compound	space group	system	method	remark	result	measured
Zn3S2Se	P3m1	(11-20) surface, 5.8 Å film	DFT (PBE)	doubtful: it includes the strain energy of another functional's geometry	surface energy 0.39 J/m²	-
AlGa3Sb4	P3m1	-	DFT (PBE)	-	formation energy -0.15 eV per atom	-
InGaN$_2$(010) slab	Cm	5.0-Å-thick slab	HSE06@PBE	-	computed smallest direct gap 1.634 eV	In0.5Ga0.5N (alloy, wurtzite, P63mc): band gap 1.75 eV (film, 295 K, optical absorption)
AlVC$_2$	P6$_3$mc	lead substitutional on aluminum (Pb$_{Al}$), 1 out of 8	DFT-LDA	doubtful	net spin moment of the cell 0.494 μB; largest spin moment on one atom 0.075 μB	-
NiPb$_3$P$_4$	I$\bar{4}$2m	-	DFT (PBE)	without LO-TO splitting	highest zone-center phonon 326 cm⁻¹	-
NiTeSe	P3m1	neutral Se-on-Te antisite, 27-atom cell	DFT (PBEsol)	-	mean outward shift of the defect site's first shell of neighbours -0.045 Å; largest shift of a host atom 0.056 Å	-
Hf$_3$TiN$_2$(010) slab	Amm2	15.0-Å-thick slab	DFT (PBEsol)	-	computed band gap 0.00 eV	-
MgCd$_3$S$_2$Se$_2$(010) slab	Cm	10.5-Å-thick slab	DFT (PBE)	-	electron affinity 4.14 eV	-
Ge$_{11}$Si	P3m1	neutral silicon-on-germanium antisite (SiGe) (site 7 of 11), supercell of 36 atoms, under germanium-rich conditions	PET-OMat-S (machine-learned potential)	-	formation energy -0.02 eV	-
α-Ta$_2$C	-	phosphorus substitutional on carbon (PC), 1 out of 9	DFT (PBEsol)	-	substitution energy 1.73 eV	-
ZrPtSi$_2$	Pmn2$_1$	-	r2SCAN meta-GGA	-	computed band gap 0.00 eV	-
Na$_8$Tl$_2$ClF$_7$Br$_2$	Pm	-	DFT (PBEsol)	-	density 4.328 g/cm³; mean distance to the nearest neighbour 2.447 Å; lattice constant a 6.206 Å; lattice constant b 3.596 Å; lattice constant c 16.00 Å; β of the conventional cell 98.31 °	-